First-principles data

Crystal	Symmetry	Functional	Remark	K$_{0}$ [GPa]	measured
L12 Pd3Pt	Pm-3m	PBE	-	189	-
Co$_{3}$Pd	No. 47	MEAM (force field)	-	251	-
MoN$_{2}$Ta	No. 164	PET-OMat-S (machine-learned potential)	-	341	-
Si$_{4}$Ti$_{3}$Zr	No. 6	PET-OMAD-S (machine-learned potential)	-	143	-
molybdenum tetraboride	No. 71	PET-OMat-S (machine-learned potential)	-	248	-
Ga$_{2}$InSb$_{3}$	No. 119	PET-MAD-S 1.6 (machine-learned potential)	-	45	-
C$_{3}$NbSi$_{2}$	No. 156	MACE-MPA-0 (machine-learned potential)	-	181	-
HgTe$_{4}$Zn$_{3}$	No. 215	MACE-MPA-0 (machine-learned potential)	-	42	-
AuCuSn$_{2}$	No. 58	MACE-MPA-0 (machine-learned potential)	-	74	-
Ge$_{4}$Se$_{3}$Te	No. 160	r²SCAN	doubtful: it relaxed to a cell whose proportions differ from the given one's by over 8%	33	Ge4Se3Te (alloy, P63mc): bulk modulus 20 GPa (synchrotron powder XRD in a diamond anvil cell)
Mg$_{5}$S$_{4}$Te	No. 166	MACE-MPA-0 (machine-learned potential)	-	65	-
BaF$_{8}$Sr$_{3}$	No. 12	PBEsol	-	70	-